How well do first-principles methods describe SrCeN2 (R-3m)?

Lattice constant a: calculated: PBEsol 3.616 Å; r2SCAN 3.638 Å; HSE06 3.608 Å | measured: 3.622 Å (diffraction)
Lattice constant c: calculated: r2SCAN 17.95 Å; HSE06 17.91 Å; PBEsol 17.76 Å | measured: 17.958 Å (diffraction)
Volume: calculated: PBEsol 16.76 Å³/atom; HSE06 16.81 Å³/atom; PBE 17.35 Å³/atom; PET-OMat-S+D3(BJ) (machine-learned potential) 16.94 Å³/atom; MACE-MPA-0+D3(BJ) (machine-learned potential) 17.01 Å³/atom; r2SCAN 17.14 Å³/atom; r2SCAN+rVV10 16.98 Å³/atom; r2SCAN+D3(BJ) 16.95 Å³/atom | measured: 17.00 Å³/atom (diffraction)